When MgCdSSe [Pmm2] is calculated with PBEsol, the mean atomic volume is 25 A^3/atom.
We ran PET-OMAD-S (machine-learned potential) on SiSn [R-3m] and found that its mean atomic volume is 27 A^3/atom.
In the lab, unstrained BN (F-43m) shows a volume of 5.91 Å³/atom (diffraction). We ran non-SCC DFTB (tight binding) on w-boron nitride [P6₃mc, No. 186] (-3% uniaxial strain along [0001]) and found that its mean atomic volume is 6 A^3/atom.
When NiAgAl₆ [P6̄m2, No. 187] is calculated with PBE, the mean atomic volume is 17 A^3/atom.
As measured, Sn (I41/amd) has a volume of 27.06 Å³/atom (298 K, diffraction). When simple cubic elemental tin is calculated with LDA, the mean atomic volume is 27 A^3/atom.
We ran EAM (force field) on Fe2Mo [P63/mmc] (+1% biaxial strain in the (10-10) plane) and found that its mean atomic volume is 13 A^3/atom.
When Au₂In [P6₃/mmc, No. 194] is calculated with PBEsol, the mean atomic volume is 18 A^3/atom.
We ran PET-OMAD-S (machine-learned potential) on LaAl₂BO₆ [R32, No. 155] and found that its mean atomic volume is 10 A^3/atom.
When ZrSi₂O₆ [C222, No. 21] (+4.5% biaxial strain in the (001) plane) is calculated with CHGNet 0.3.0 (machine-learned potential), the mean atomic volume is 18 A^3/atom.
We ran PBEsol on Hf₂Ti₅N₇ [C2/m, No. 12] (C2/m order with 52% unlike pairs) and found that its mean atomic volume is 10 A^3/atom.
We ran PBE+D3(BJ) on Te₂As₂S [C2/m, No. 12] (+2.4% biaxial strain in the (100) plane) and found that its mean atomic volume is 25 A^3/atom.
Experiment gives Fe2O3 (R-3c) a volume of 10.06 Å³/atom (diffraction). When α-Fe2O3 [R-3c] (spins ferromagnetic) is calculated with vdW-DF-cx (remark: doubtful), the mean atomic volume is 9 A^3/atom.
In experiments on PbSnO3 (Fd-3m), the volume is 15.39 Å³/atom (diffraction). We ran revTPSS on cubic perovskite lead metastannate [Pm3̄m, No. 221] and found that its mean atomic volume is 14 A^3/atom.
When unstrained MnNi (P4/mmm) is measured, the volume is 11.89 Å³/atom (diffraction). When MnNi [Amm2, No. 38] (+2% uniaxial strain along [010]) is calculated with PBEsol, the mean atomic volume is 11 A^3/atom.
We ran PBEsol on Ge₂SiN₄ [Pm, No. 6] and found that its mean atomic volume is 12 A^3/atom.
When CeHgSn [P6₃mc, No. 186] is calculated with SevenNet-l3i5 (machine-learned potential), the mean atomic volume is 28 A^3/atom.
Experiment gives SrSnO3 (Pnma) a volume of 13.13 Å³/atom (diffraction). We ran PBEsol on cubic SrSnO3 [Pm-3m] and found that its mean atomic volume is 13 A^3/atom.
When NaLi₂CuS₂ [P6̄m2, No. 187] is calculated with PET-OMat-S (machine-learned potential), the mean atomic volume is 16 A^3/atom.
When Ba2AlTaO6 [Fm-3m] is calculated with SevenNet-l3i5 (machine-learned potential), the mean atomic volume is 13 A^3/atom.
When Ta2Nb2Si3Ge [Pm] is calculated with PBEsol, the mean atomic volume is 16 A^3/atom.
In experiments on NbN (P63/mmc), the volume is 10.55 Å³/atom (diffraction). We ran PBEsol on δ′-niobium(III) nitride [P6₃/mmc, No. 194] and found that its mean atomic volume is 11 A^3/atom.
We ran rev-vdW-DF2 on Pt₃AlPb₂I₂ [Imm2, No. 44] and found that its mean atomic volume is 26 A^3/atom.
When InAlO₃ [C2/m, No. 12] is calculated with SevenNet-0 (machine-learned potential), the mean atomic volume is 11 A^3/atom.
When ScBiAl₂O₆ [R3, No. 146] (+3% biaxial strain in the (0001) plane) is calculated with r²SCAN, the mean atomic volume is 11 A^3/atom.
When Ca₂Cu₆P₅ [I4/mmm, No. 139] (-2% biaxial strain in the (001) plane) is calculated with PBE, the mean atomic volume is 15 A^3/atom.
When ordered Hf₀.₇₅Zr₀.₂₅S₂ [C2/m, No. 12] is calculated with PET-OMat-S+D3(BJ) (machine-learned potential), the mean atomic volume is 22 A^3/atom.
When Cs₂LiInCl₄ [P4mm, No. 99] is calculated with PBEsol, the mean atomic volume is 34 A^3/atom.
We ran r2SCAN+rVV10 on InAgO [P4/mmm, No. 123] and found that its mean atomic volume is 17 A^3/atom.
We ran WC on Cu2InGaO4 [P-3m1] and found that its mean atomic volume is 12 A^3/atom.
When GeSi2O6 [C2] (+0.8% uniaxial strain along [100]) is calculated with LDA, the mean atomic volume is 12 A^3/atom.
When AgAs₃ [Pm3̄m, No. 221] is calculated with PET-OMat-S (machine-learned potential), the mean atomic volume is 19 A^3/atom.
We ran r²SCAN on GeSi₄C [P3m1, No. 156] and found that its mean atomic volume is 17 A^3/atom.